DFT results

Within TM, titanium copper phosphide (Ti6CuP2) [P-62m, No. 189] is found to have a formation enthalpy of -0.8 eV atom⁻¹.
intermetallic Ir2Co3PtAl2 [Pmmm, No. 47] was studied in r²SCAN+rVV10, where its net magnetic moment μ equals 0.8 μB/atom.
C20H20AsF6O4S12 [P-1, No. 2] (3 GPa) was studied in PBEsol+D3(BJ), where its calculated energy gap equals 0.0 eV.
TiSOCl6 [P-1, No. 2] (under biaxial strain of -2% in the (001) plane) was studied in HSEsol, where its calculated direct band gap equals 3.630 eV.
Within PET-MAD-S 1.6 (machine-learned potential), tantalum tungsten molybdenum nitride (TaW4MoN6) [P3m1, No. 156] is found to have a Voigt–Reuss–Hill shear modulus of 79.25 GPa, a VRH Young's modulus of 217.3 GPa, a second-order elastic constant C11 of 381.1 GPa, a second-order elastic constant C12 of 208.2 GPa, a second-order elastic constant C13 of 186.8 GPa and a second-order elastic constant C33 of 654.9 GPa.
Within LDA, Ga2In2Sb3As [R3m, No. 160] is found to have a calculated energy gap of 0.0 eV.
lanthanum tin iodide (La2SnI2) [R-3m, No. 166] was studied in optPBE-vdW, where its harmonic average of the effective mass of holes over crystal directions equals 0.751 m0, its Voigt–Reuss–Hill shear modulus equals 10.99 GPa, its VRH Young's modulus equals 27.77 GPa, its second-order elastic constant C11 equals 47.31 GPa and its second-order elastic constant C12 equals 13.99 GPa.
C6H2F4O2 [P2_1/c, No. 14] (under biaxial strain of +1% in the (010) plane) was studied in HSE06+D3(BJ), where its calculated direct band gap equals 4.338 eV, its energy difference ΔE with respect to the unstrained lattice equals 0.212 meV per atom and its mean biaxial stress (tension positive) equals 0.304 GPa.
calcium gallium tantalum oxide (Ca4GaTaO8) [Cmmm, No. 65] was studied in r²SCAN, where its lowest photon energy hν with α ≥ 10 μm⁻¹ equals 4.634 eV, its reflectance (589 nm) equals 11.78 %, its RI at 589 nm equals 2.045, its 589 nm extinction coefficient equals 0.000, its RI at 193 nm equals 2.481 and its 193 nm extinction coefficient equals 0.849.
Within SevenNet-l3i5 (machine-learned potential), intermetallic FePd2Rh [I-4m2, No. 119] (remark: without LO-TO splitting) is found to have a highest Γ-point phonon frequency of 204 cm-1.
La2Sn2O7 [Fd-3m] (-3% uniaxial strain along [001], other dimensions held) was studied in GGA-PBEsol, where its electron effective mass m* equals 0.36 m0.
scandium sodium vanadium oxide (ScNaV2O7) [C2, No. 5] was studied in r²SCAN, where its volume per atom equals 14 Å³ per atom.
InBi (indium bismuthide) [P4/nmm, No. 129] was studied in r²SCAN+D3(BJ) (remark: doubtful), where its DOS within ~0.2 eV of E_F equals 0.234 states/eV per atom and its mean Fermi velocity ⟨v_F⟩ equals 6.123 10⁵ m/s.
In the lab, SiC (P3m1) shows a volume of 10.34 Å³/atom (diffraction). 21R-silicon carbide was studied in MEAM (force field), where its volume per atom equals 10 Å³ per atom.
HfZrSe10 [Amm2] was studied in HSE06+D3(BJ), where its volume per atom equals 24 Å³ per atom.
Within r²SCAN+D3(BJ), C18H12Br4 [P-1, No. 2] (under biaxial strain of -1.2% in the (001) plane) (remark: doubtful) is found to have an electron effective mass m* of 0.58 m0.